{"formula": "B₇P₃As₂Sb₂", "sg": "R3m", "xc": "PET-MAD-S 1.6 (machine-learned potential)", "remark": "without LO-TO splitting", "highest phonon wavenumber at q = 0 (without LO–TO splitting) [cm^-1]": 801}
{"formula": "Ba₂CoAgN", "sg": "P4/mmm", "xc": "PET-OMat-S (machine-learned potential)", "remark": "without LO-TO splitting", "highest phonon wavenumber at q = 0 (without LO–TO splitting) [cm^-1]": 717}
{"formula": "Pt₄CoNi₅", "sg": "P4/mmm", "xc": "DFT (PBEsol)", "ρ_calc [g cm⁻³]": 15.18, "mean nearest-neighbour distance [Å]": 2.550, "a [Å]": 2.658, "c [Å]": 17.53, "average nearest-neighbor distance at the 12-coordinate Co site [Å]": 2.505}
{"formula": "PbCaSn₂O₆", "sg": "P4/mmm", "xc": "r2SCAN meta-GGA", "atomic volume [A^3/atom]": 13.3}
{"formula": "ordered Hf₀.₂₅Zr₀.₅Ti₀.₂₅O₂", "sg": "I4/mmm", "xc": "TASK", "photon energy at which the absorption coefficient reaches 10 μm⁻¹ [eV]": 3.279, "589 nm reflectivity [%]": 17.26, "index of refraction n for 589 nm light": 2.421, "extinction coefficient at 589 nm": 0.000, "index of refraction n for 193 nm light": 2.092, "extinction coefficient at 193 nm": 0.968}
{"formula": "C₄H₃OsO₄P", "sg": "Cc", "case": "on the lattice of C4H3FeO4P", "xc": "M06-2X", "theoretical bandgap [eV]": 6.81}
{"formula": "MgCd3Zn2S6", "sg": "P3m1", "case": "-3% biaxial strain in the (11-20) plane", "xc": "DFT (PBEsol)", "directionally averaged hole effective mass (harmonic mean) [m_0]": 0.504, "energy difference ΔE with respect to the unstrained lattice [meV atom⁻¹]": 11.73, "average of the two in-plane principal stresses (tension taken as positive) [GPa]": -2.525}
{"formula": "Ag2AlFeCl6I2", "sg": "P1", "case": "spins alternating (010) planes", "xc": "r2SCAN meta-GGA", "magnetic moment per atom [μ_B/atom]": 0.00}
{"formula": "Ta₂Ir", "sg": "I4/mmm", "case": "-1% uniaxial strain along [001]", "xc": "r2SCAN meta-GGA", "theoretical bandgap [eV]": 0.00}
{"formula": "Mg₅CoS₆", "sg": "C2/m", "xc": "DFT (PBEsol)", "magnetic moment per atom [μ_B/atom]": 0.24}
{"formula": "Y2Ag5Si2", "sg": "P4/mmm", "xc": "r2SCAN meta-GGA", "ρ_calc [g cm⁻³]": 7.360, "mean nearest-neighbour distance [Å]": 2.673, "a [Å]": 4.188, "c [Å]": 9.947, "mean first-shell distance at the Ag site [Å]": 2.873}
{"formula": "C₄H₆", "sg": "C2/m", "xc": "r2SCAN+D3(BJ)", "conduction-band effective mass [m_0]": 0.67}
{"formula": "YbMn₂Ga₂", "sg": "I4/mmm", "xc": "MS-B86bl", "remark": "not the ground state", "atomic volume [A^3/atom]": 18.0}
{"formula": "NbMoC₂", "sg": "P6̄m2", "xc": "r2SCAN meta-GGA", "atomic volume [A^3/atom]": 10.9}
{"formula": "Fe6Ga2N", "sg": "P4/mmm", "xc": "HSE06 hybrid DFT", "magnetic moment per atom [μ_B/atom]": 1.36}
{"formula": "Ni₄AgSe₈", "sg": "F4̄3m", "case": "+2.4% uniaxial strain along [111]", "xc": "MS0", "density of electronic states g(E) within roughly 0.4 eV on either side of the Fermi level [states/eV per atom]": 0.526}
{"formula": "B2 VRu", "case": "at 8 GPa", "xc": "r2SCAN meta-GGA", "a [Å]": 2.959, "ρ_calc [g cm⁻³]": 9.746, "mean nearest-neighbour distance [Å]": 2.562, "shortest V nearest-neighbour distance [Å]": 2.562, "first-shell V bond distance (max.) [Å]": 2.562, "relative change in volume ΔV/V0 [%]": -2.743, "experimental value": "VRu (Pm-3m) at ambient pressure: a = 3.003 Å (polycrystal, X-ray diffraction)"}
{"formula": "ZrFeGa₅", "sg": "P4/mmm", "xc": "PET-OMat-S (machine-learned potential)", "atomic volume [A^3/atom]": 16.4}
{"formula": "Ta₅AgIn₄", "sg": "P4/mmm", "xc": "DFT (PBEsol)", "E_form [eV per atom]": 0.21}
{"formula": "BaNbS3", "sg": "Pm-3m", "xc": "r2SCAN meta-GGA", "atomic volume [A^3/atom]": 23.2}
{"formula": "MnTeS₂", "sg": "R3̄m", "case": "+1% biaxial strain in the (0001) plane", "xc": "HSE06 hybrid DFT", "theoretical bandgap [eV]": 0.00}
{"formula": "CoB", "sg": "P-6m2", "case": "on the lattice of RuB", "xc": "PBEsol+SOC", "density of electronic states g(E) within roughly 0.2 eV on either side of the Fermi level [states/eV per atom]": 0.733, "largest atomic spin magnetic moment [μ_B]": 0.345, "highest atom-resolved orbital moment mL in absolute value [μ_B]": 0.001}
{"formula": "ordered In₀.₂₅Al₀.₇₅Sb₀.₂₅As₀.₇₅", "sg": "Pmm2", "xc": "evGW0@r2SCAN", "theoretical direct band gap [eV]": 1.705}
{"formula": "TiAlMo₅", "sg": "Fmm2", "case": "at 6 GPa", "xc": "HSE12", "atomic volume [A^3/atom]": 15.0}
{"formula": "Nb6MoPd", "sg": "Cmmm", "xc": "DFT (PBEsol)", "atomic volume [A^3/atom]": 16.8}
{"formula": "Hf2PtNiGe2", "sg": "R3m", "case": "on the lattice of Ti2PtNiGe2", "xc": "r2SCAN meta-GGA", "theoretical bandgap [eV]": 0.94}
{"formula": "CrCoPt₂", "sg": "P4/mmm", "case": "+4.5% biaxial strain in the (001) plane", "xc": "HSE06 hybrid DFT", "remark": "doubtful: the cells may be in different spin or electronic states, so their differences needn't come from the stated change", "magnetic moment per atom [μ_B/atom]": 1.52}
{"formula": "Ti₇NbS₈", "sg": "P6̄m2", "xc": "PET-MAD-S 1.6 (machine-learned potential)", "elastic constant C44 [GPa]": 106.2, "polycrystalline Poisson's ratio ν (Hill average)": 0.232, "longitudinal wave velocity of the polycrystalline aggregate [km s⁻¹]": 6.989, "shear sound speed (polycrystalline) [km s⁻¹]": 4.128, "elastic Debye temperature θD [K]": 551.8}
{"formula": "ordered Ta₀.₂Nb₀.₈Ru", "sg": "P2/m", "case": "at 2.5 GPa", "xc": "r2SCAN meta-GGA", "density of electronic states g(E) within roughly 0.2 eV on either side of the Fermi level [states/eV per atom]": 0.621}
{"formula": "CsBiS₂", "sg": "R3m", "xc": "HSE06 hybrid DFT", "lowest q = 0 optical phonon frequency ν_opt (minus sign if imaginary) [cm^-1]": 30.40}
{"formula": "PtRu5Al6", "sg": "Cmmm", "xc": "MS0", "density of electronic states g(E) within roughly 0.4 eV on either side of the Fermi level [states/eV per atom]": 0.544}
{"formula": "CdTiTeO₆", "sg": "P312", "xc": "TM", "theoretical bandgap [eV]": 2.26}